Computed values

In experiments on unstrained HfSiO4 (hafnon, I41/amd), a = 6.573, c = 5.964 Å and the density is 6.976 g/cm³ (X-ray). r²SCAN gives hafnon (hafnium(IV) silicate) (+1% biaxial strain in the (001) plane) an a of 6.648 Å, a c lattice constant of 5.936 Å, a volumetric mass density of 6.851 g/cc, a mean NN distance of 1.712 Å, a shortest bond length from Hf to its first coordination sphere of 2.142 Å and a longest Hf–X distance (X = first-shell neighbor) of 2.255 Å. HSE predicts that CsAgPo in P4/nmm (+2% biaxial strain in the (001) plane) has an a of 5.299 Å, a c lattice constant of 8.466 Å, a volumetric mass density of 6.283 g/cc, a mean NN distance of 3.311 Å, a shortest bond length from Ag to its first coordination sphere of 3.061 Å and a longest Ag–X distance (X = first-shell neighbor) of 3.061 Å. When S (Fddd) at ambient pressure is measured, the density is 2.06 g/cm³ (293 K). HSE06+D3 predicts that S in Cmme (at 1.5 GPa) has an a of 3.802 Å, a b of 9.536 Å, a c lattice constant of 5.029 Å, a volumetric mass density of 2.336 g/cc, a mean NN distance of 1.858 Å and a shortest bond length from S to its first coordination sphere of 1.858 Å. r²SCAN gives Mg3Ir2Ag in P4/mmm an a of 3.183 Å, a c lattice constant of 9.293 Å, a volumetric mass density of 9.968 g/cc and a mean NN distance of 2.689 Å. r2SCAN+D3(BJ) gives Bi4SOSe2Cl4 in Cm (+3% uniaxial strain along [001]) an a of 22.78 Å, a b of 3.930 Å, a c lattice constant of 7.757 Å, a volumetric mass density of 5.960 g/cc, a mean NN distance of 2.602 Å and a shortest bond length from Bi to its first coordination sphere of 2.183 Å. r²SCAN gives BaCaIrAgN in Imma (+0.5% biaxial strain in the (001) plane) an a of 7.573 Å, a b of 7.655 Å, a c lattice constant of 7.767 Å, a volumetric mass density of 7.250 g/cc, a mean NN distance of 2.515 Å and a shortest bond length from Ag to its first coordination sphere of 3.319 Å. r²SCAN gives ordered Sn0.5Ge0.5 in P3m1 (+1.5% biaxial strain in the (11-20) plane) an a of 4.362 Å, a c lattice constant of 14.47 Å, a volumetric mass density of 5.393 g/cc, a mean NN distance of 2.624 Å, a shortest bond length from Ge to its first coordination sphere of 2.502 Å and a longest Ge–X distance (X = first-shell neighbor) of 2.696 Å. Measurements on ZnAl2Se4 (I-4) find a density of 4.37 g/cm³ (direct experimental density, not x-ray). GGA-PBEsol predicts that zinc aluminum selenide in I-42m has an a of 5.410 Å, a c lattice constant of 11.17 Å, a volumetric mass density of 4.421 g/cc and a mean NN distance of 2.417 Å. r²SCAN predicts that Ge6SiC in P3m1 (+1.5% biaxial strain in the (0001) plane) has an a of 3.870 Å, a c lattice constant of 12.49 Å, a volumetric mass density of 4.878 g/cc, a mean NN distance of 2.280 Å, a shortest bond length from Si to its first coordination sphere of 2.378 Å and a longest Si–X distance (X = first-shell neighbor) of 2.391 Å. Measurements on unstrained BaSi2 (P6/mmm) find a = 4.39, c = 4.83 Å (diffraction). Measurements on unstrained BaSi2 (orthorhombic BaSi2 type, Pnma) find a density of 3.68 g/cm³. r²SCAN predicts that BaSi2 in P6/mmm (-3% biaxial strain in the (11-20) plane) has an a of 4.057 Å, a c lattice constant of 4.962 Å, a volumetric mass density of 4.416 g/cc, a mean NN distance of 2.696 Å, a shortest bond length from Ba to its first coordination sphere of 3.370 Å and a longest Ba–X distance (X = first-shell neighbor) of 3.470 Å. r²SCAN gives Rh3NiAl4 in P4/mmm an a of 2.969 Å, a c lattice constant of 11.67 Å, a volumetric mass density of 7.672 g/cc and a mean NN distance of 2.547 Å. r²SCAN gives ordered Mg0.75Hg0.25S in P-43m (at 4 GPa) an a of 5.608 Å, a volumetric mass density of 3.782 g/cc, a mean NN distance of 2.414 Å, a shortest bond length from Hg to its first coordination sphere of 2.523 Å, a longest Hg–X distance (X = first-shell neighbor) of 2.523 Å and a dilatation ΔV/V of -5.702 %. Experiment gives CN (Pnnm) a = 3.935 Å (single crystal, synchrotron single-crystal XRD, on the paper's own axes). HSE gives CN in Pnnm (+1% uniaxial strain along [010]) an a of 3.900 Å, a b of 5.315 Å, a c lattice constant of 2.356 Å, a volumetric mass density of 3.539 g/cc, a mean NN distance of 1.423 Å and a shortest bond length from C to its first coordination sphere of 1.423 Å. In experiments on SnCl2 (orthorhombic, Pnma), the density is 3.9 g/cm³. r2SCAN+rVV10 gives tin dichloride in C2/m an a of 12.28 Å, a b of 4.167 Å, a c lattice constant of 9.517 Å, a volumetric mass density of 3.882 g/cc, a mean NN distance of 2.735 Å and a β (conventional cell) of 91.65 degrees. r²SCAN gives Pb7Se5Te2 in R-3m an a of 4.441 Å, a c lattice constant of 76.09 Å, a volumetric mass density of 8.053 g/cc and a mean NN distance of 3.128 Å. In the lab, PrOF (phase not stated) shows a density of 6.4 g/cm³. GGA-PBEsol predicts that PrOF in P4/nmm has an a of 3.507 Å, a c lattice constant of 6.261 Å, a volumetric mass density of 7.586 g/cc and a mean NN distance of 2.335 Å. HSE predicts that Pb5CdS5Se in P3m1 (+1% uniaxial strain along [0001]) has an a of 4.172 Å, a c lattice constant of 20.70 Å, a volumetric mass density of 7.387 g/cc, a mean NN distance of 2.926 Å, a shortest bond length from S to its first coordination sphere of 2.786 Å and a longest S–X distance (X = first-shell neighbor) of 3.015 Å. r²SCAN predicts that YScO4 in Cm (-1% biaxial strain in the (010) plane) has an a of 6.620 Å, a b of 3.600 Å, a c lattice constant of 5.885 Å, a volumetric mass density of 4.711 g/cc, a mean NN distance of 1.911 Å and a shortest bond length from Y to its first coordination sphere of 2.201 Å. r²SCAN predicts that LaTaNbIr2 in I-4m2 has an a of 4.474 Å, a c lattice constant of 10.63 Å, a volumetric mass density of 12.44 g/cc and a mean NN distance of 2.756 Å. r²SCAN predicts that KRbAg2O4 in Amm2 (at 7.5 GPa) has an a of 5.900 Å, a b of 3.376 Å, a c lattice constant of 12.48 Å, a volumetric mass density of 5.400 g/cc, a mean NN distance of 2.133 Å and a shortest bond length from O to its first coordination sphere of 1.974 Å. r2SCAN+D3(BJ) gives VCdI4 in C2/m an a of 15.41 Å, a b of 4.163 Å, a c lattice constant of 7.265 Å, a volumetric mass density of 5.409 g/cc, a mean NN distance of 2.882 Å and a β (conventional cell) of 117.9 degrees. r²SCAN gives CaMg2Au2 in I4/mmm an a of 4.236 Å, a c lattice constant of 12.38 Å, a volumetric mass density of 7.212 g/cc and a mean NN distance of 2.845 Å. r²SCAN gives Ta4Mo in C2/m an a of 13.42 Å, a b of 4.597 Å, a c lattice constant of 2.865 Å, a volumetric mass density of 15.56 g/cc, a mean NN distance of 2.789 Å and a β (conventional cell) of 98.09 degrees. r²SCAN predicts that NbPt in Amm2 (-0.5% uniaxial strain along [001]) has an a of 4.678 Å, a b of 8.341 Å, a c lattice constant of 5.091 Å, a volumetric mass density of 14.44 g/cc, a mean NN distance of 2.722 Å and a shortest bond length from Nb to its first coordination sphere of 2.696 Å. r²SCAN predicts that CaPtGe in Imm2 (at 1.5 GPa) has an a of 4.322 Å, a b of 7.260 Å, a c lattice constant of 7.445 Å, a volumetric mass density of 8.751 g/cc, a mean NN distance of 2.685 Å and a shortest bond length from Pt to its first coordination sphere of 2.520 Å. HSE gives Be2Ge2P3Sb in C2 an a of 11.94 Å, a b of 5.344 Å, a c lattice constant of 5.348 Å, a volumetric mass density of 4.108 g/cc, a mean NN distance of 2.242 Å and a β (conventional cell) of 116.5 degrees. r²SCAN predicts that In3GaAsSb3 in Pm has an a of 7.759 Å, a b of 4.488 Å, a c lattice constant of 7.783 Å, a volumetric mass density of 5.554 g/cc, a mean NN distance of 2.674 Å and a β (conventional cell) of 109.5 degrees. Experiment gives MgSiAs2 (I-42d) at ambient pressure a = 5.908, c = 10.6 Å. r²SCAN gives chalcopyrite MgSiAs2 in I-42d (at 1 GPa) an a of 5.894 Å, a c lattice constant of 10.61 Å, a volumetric mass density of 3.643 g/cc, a mean NN distance of 2.413 Å, a shortest bond length from Si to its first coordination sphere of 2.349 Å and a longest Si–X distance (X = first-shell neighbor) of 2.349 Å. r²SCAN predicts that Na2LaBiS4 in P2/m (+1.5% uniaxial strain along [100]) has an a of 7.200 Å, a b of 4.129 Å, a c lattice constant of 7.140 Å, a volumetric mass density of 4.345 g/cc, a mean NN distance of 2.882 Å and a shortest bond length from La to its first coordination sphere of 2.883 Å. r²SCAN predicts that HfZrTi2Ta4Ge4 in Amm2 (at 4 GPa) has an a of 5.372 Å, a b of 5.372 Å, a c lattice constant of 14.44 Å, a volumetric mass density of 11.00 g/cc, a mean NN distance of 2.684 Å and a shortest bond length from Ge to its first coordination sphere of 2.667 Å. r²SCAN gives ordered Cd0.8Hg0.2Te in R3m an a of 4.642 Å, a c lattice constant of 56.77 Å, a volumetric mass density of 6.059 g/cc, a mean NN distance of 2.840 Å, a shortest bond length from Hg to its first coordination sphere of 2.844 Å and a longest Hg–X distance (X = first-shell neighbor) of 2.846 Å. GGA-PBEsol gives In2SnGeTe4 in P2/m an a of 7.482 Å, a b of 4.354 Å, a c lattice constant of 7.497 Å, a volumetric mass density of 6.707 g/cc, a mean NN distance of 3.022 Å and a β (conventional cell) of 109.2 degrees.